| Compound | Symmetry | System | Theory | Remark | Result | measured |
|---|---|---|---|---|---|---|
| BaSrPtO3 | C2/m | (100) surface, 6.5 Å film | GGA-PBEsol | - | surface energy 0.59 J/m² | - |
| BaCeI4 | C2/c | - | GGA-PBEsol | doubtful | lattice constant c 7.300 Å | c = 7.352 Å (single crystal, single-crystal X-ray diffraction, on the paper's own axes) |
| BaScAuTe₃ | Cmcm | - | r2SCAN0 | - | calculated band gap 1.76 eV | - |
| Ti6TaAlC4 | P-6m2 | neutral H interstitial, 48-atom cell | r²SCAN | - | largest shift of a host atom 0.059 Å | - |
| TaRhCu₄ | F4̄3m | - | GGA-PBEsol | - | energy of formation -0.14 eV per atom | - |
| MoRu3Al2 | P4/mmm | - | r²SCAN | - | density of states within about 0.4 eV of the Fermi level 0.583 states/eV per atom | - |
| YLuBiSbO₈ | C2 | - | SevenNet-0 (machine-learned potential) | - | bulk modulus 130 GPa | - |
| CsAgS₃ (100) surface | C2/c | 11.2 Å thick film | GGA-PBEsol | - | work function 4.85 eV | - |